{"formula": "PtIrFe6Ti8", "sg": "#139", "xc": "PET-OMat-S (machine-learned potential)", "lowest optical phonon at the zone centre (negative if imaginary) [cm⁻¹]": 60.18}
{"formula": "Cr3V3Ge2", "sg": "#25", "case": "+1.5% shear strain between [010] and [001]", "xc": "SOGGA", "density of states within about 0.2 eV of the Fermi level [states/eV per atom]": 0.482}
{"formula": "Sn4Pd", "sg": "#68", "xc": "PET-OMAD-S (machine-learned potential)", "volume [Å³ per atom]": 23.5, "lab value": "volume 23.55 Å³/atom (diffraction)"}
{"formula": "Ga3Al2P4Sb", "sg": "Cm", "xc": "GGA-PBEsol", "volume [Å³ per atom]": 21.7}
{"formula": "fluorosilane", "sg": "#14", "case": "+0.75% shear strain between [001] and [010]", "xc": "DD-r²SCANH", "calculated band gap [eV]": 10.52}
{"formula": "FeI3", "sg": "R-3", "case": "on the lattice of RuI3", "xc": "HSE", "calculated band gap [eV]": 1.04}
{"formula": "WCoY2O6", "sg": "#148", "xc": "HSE", "calculated band gap [eV]": 1.09}
{"formula": "PrKS2", "sg": "#166", "case": "-0.8% biaxial strain in the (0001) plane", "xc": "GGA-PBEsol", "spin polarisation near the Fermi level [%]": 100, "largest spin moment on one atom [μB]": 1.901}
{"formula": "MoPd4", "sg": "I4/m", "xc": "vdW-DF3-opt2", "calculated band gap [eV]": 0.00}
{"formula": "Ti3Pb2O8", "sg": "#12", "xc": "GGA-PBEsol", "volume [Å³ per atom]": 13.5}
{"formula": "AuAg2Te2", "sg": "C2/m", "xc": "r²SCAN-L", "calculated band gap [eV]": 0.00}
{"formula": "InGaS3", "sg": "P61", "case": "at 4.5 GPa", "xc": "HSE", "change in volume [%]": -10.69}